DFT results

AsCl2Br (space group P1) (at 2 GPa) was studied in LDA, where its average volume per atom equals 23.9 A^3/atom.

Within r2SCAN+D3(BJ)-ATM, trigonal lithium hexafluorotitanate (space group P-31m) is found to have an average volume per atom of 9.9 A^3/atom. As measured, Li2TiF6 (P42/mnm) has a volume of 10.64 Å³/atom (diffraction).